{"compound": "AlIn2Mg", "space_group": "I-4m2, #119", "system": "under biaxial strain of -1.5% in the (001) plane", "method": "MACE-MPA-0 (machine-learned potential)", "cell volume per atom [A^3/atom]": 22.6}
{"compound": "HfNiP", "space_group": "P-6m2, #187", "system": "under biaxial strain of -2.4% in the (0001) plane", "method": "r2SCAN-L", "cell volume per atom [A^3/atom]": 14.0}
{"compound": "Sr3PdAs4", "space_group": "Immm", "method": "PBEsol", "cell volume per atom [A^3/atom]": 26.4}
{"compound": "FeO2", "space_group": "P42nm", "method": "PBEsol", "cell volume per atom [A^3/atom]": 8.6, "lab value": "FeO2 (P1): volume 14.21 Å³/atom (diffraction)"}
{"compound": "chalcopyrite-type GeP2Zn", "system": "under biaxial strain of -1% in the (110) plane", "method": "r2SCAN", "cell volume per atom [A^3/atom]": 19.6, "lab value": "unstrained GeP2Zn (I-42d): volume 20.05 Å³/atom (diffraction)"}
{"compound": "BrNaO6Ra2", "space_group": "Fm-3m, #225", "system": "under biaxial strain of -1.5% in the (001) plane", "method": "PET-MAD-S 1.6+D3(BJ) (machine-learned potential)", "cell volume per atom [A^3/atom]": 13.7}
{"compound": "CoGeMnTi", "space_group": "F-43m, #216", "method": "B3PW91", "cell volume per atom [A^3/atom]": 12.0}
{"compound": "CaAgP", "space_group": "F-43m", "method": "PBEsol", "cell volume per atom [A^3/atom]": 21.1, "lab value": "CaAgP (P-62m): volume 19.93 Å³/atom (diffraction)"}
{"compound": "ordered PdAl0.75In1.25", "space_group": "P-43m, #215", "method": "LDA", "cell volume per atom [A^3/atom]": 19.2}
{"compound": "Ge2SSe3", "space_group": "Cm", "system": "-2.4% biaxial strain in the (001) plane", "method": "rVV10", "cell volume per atom [A^3/atom]": 27.5}
{"compound": "AgYZn4", "space_group": "P6/mmm, #191", "method": "AM05", "cell volume per atom [A^3/atom]": 17.1}
{"compound": "Al3HfInV2", "space_group": "Fmm2, #42", "method": "PET-OMat-S (machine-learned potential)", "cell volume per atom [A^3/atom]": 16.8}